DFT results

We ran PBEsol on RbLiCdS2 in I-4m2, no. 119 and found that its elastic Debye temperature is 225.7 K.
When CaCd3Ru2Zn6 in R3m is calculated with PET-OMAD-S (machine-learned potential), the shear modulus (Hill average) is 37.21 GPa, the Young's modulus (Hill average) is 99.47 GPa, the highest zone-centre vibration of the computed cell is 286.1 cm⁻¹, the energy of mixing from Ca2RuZn3 and Cd2RuZn3 in the R-3m structure is -30.91 meV/atom, the Poisson's ratio (Hill average) is 0.337 and the longitudinal speed of sound in a polycrystal is 4.271 km/s.
When Hf4In2CO in P-3m1, no. 164 is calculated with HSE06, the calculated band gap is 0.00 eV.
We ran SCAN on LaGaSe2 in R-3m, no. 166 (remark: doubtful: it includes the strain energy of another functional's geometry) and found that its energy of formation is -1.42 eV per atom.
When Ag2B2SeTe3 in C2 (+3% biaxial strain in the (001) plane) is calculated with PBEsol, the volume is 22.5 Å³ per atom.
We ran PET-MAD-S 1.6+D3(BJ) (machine-learned potential) on ordered In0.2Ga0.8P in R3m, no. 160 and found that its shear modulus (Hill average) is 45.06 GPa, its Young's modulus (Hill average) is 113.2 GPa, its elastic constant C11 is 144.9 GPa, its elastic constant C12 is 46.81 GPa, its elastic constant C13 is 37.79 GPa and its elastic constant C33 is 164.0 GPa.
We ran r2SCAN on L12 ZrPt3 in Pm-3m and found that its density of states within about 0.2 eV of the Fermi level is 0.150 states/eV per atom and its mean Fermi velocity is 3.976 10⁵ m/s.
When TaNi5 in F-43m is calculated with EAM (force field), the volume is 11.9 Å³ per atom.
When SbNTe in P2_1/c, no. 14 (+3% biaxial strain in the (001) plane, other dimensions held) is calculated with rVV10, the mean distance to the nearest neighbour is 2.242 Å, the shortest distance from Te to its first shell of neighbours is 2.809 Å and the longest distance from Te to its first shell of neighbours is 2.948 Å.
When VMo in Imma, no. 74 (on the lattice of NbMo) is calculated with MACE-MPA-0 (machine-learned potential), the lowest optical phonon at the zone centre (negative if imaginary) is 143.5 cm⁻¹.
When LaInSe3 in Pnma, no. 62 is calculated with mBEEF, the energy of formation is -1.34 eV per atom.
When Zr2Si (dizirconium silicide) in I4/mcm, no. 140 (on the lattice of Zr2Ge) is calculated with HSE06 (remark: without LO-TO splitting), the top optical phonon is 329 cm⁻¹.
We ran HSE06 on Zr4V3CrGe4 in C2/m, no. 12 (at 15 GPa) and found that its volume is 15.3 Å³ per atom.
We ran PBEsol on Y2GeO5 (yttrium oxyorthogermanate) in Cmc2_1, no. 36 (+1% biaxial strain in the (001) plane) and found that its energy relative to the unstrained cell is 1.916 meV/atom and its mean in-plane stress, positive in tension is 2.281 GPa.
We ran PBEsol on Li2MgCl4 in Cmmm, no. 65 and found that its volume is 19.1 Å³ per atom.
When Cd2Hg2ZnTe5 in R3m, no. 160 is calculated with r2SCAN+rVV10, the volume is 33.3 Å³ per atom.
We ran MACE-MPA-0 (machine-learned potential) on MgZnO2 in I41/amd (on the lattice of MgNiO2) and found that its lowest optical phonon at the zone centre (negative if imaginary) is 152.6 cm⁻¹.
We ran PET-OMat-S (machine-learned potential) on Sc4AsSe3 in Cmmm, no. 65 (+2% biaxial strain in the (001) plane) and found that its lowest optical phonon at the zone centre (negative if imaginary) is 72.77 cm⁻¹.
When HfZr2Rh6Ga3 in Immm, no. 71 is calculated with AM05 (remark: doubtful: it includes the strain energy of another functional's geometry), the energy of formation is -0.90 eV per atom.
We ran MACE-MPA-0 (machine-learned potential) on Hf2RhAl3 in R-3m and found that its energy of formation is -0.69 eV per atom.
When Hg2SiTe4 in I-42m is calculated with rev-vdW-DF2 (remark: doubtful: it includes the strain energy of another functional's geometry), the energy of formation is -0.04 eV per atom.
When YCd2SbO6 in R3, no. 146 (on the lattice of YCd2BiO6) is calculated with SevenNet-0 (machine-learned potential), the lowest optical phonon at the zone centre (negative if imaginary) is 75.36 cm⁻¹.
When SrMgHfPt2 in I-4m2, no. 119 is calculated with PBEsol, the resistivity times mean free path, ρλ (in the basal plane) is 15.74 10⁻¹⁶ Ω m², the resistivity times mean free path, ρλ (along c) is 21.36 10⁻¹⁶ Ω m², the Poisson's ratio (Hill average) is 0.363, the longitudinal speed of sound in a polycrystal is 3.568 km/s, the transverse speed of sound in a polycrystal is 1.656 km/s and the elastic Debye temperature is 198.1 K.
When α-SnS in Pnma (-1.2% biaxial strain in the (010) plane) is calculated with PET-OMat-S (machine-learned potential), the volume is 25.2 Å³ per atom. Experimentally, unstrained SnS (Pnma) has a volume of 24.19 Å³/atom (diffraction).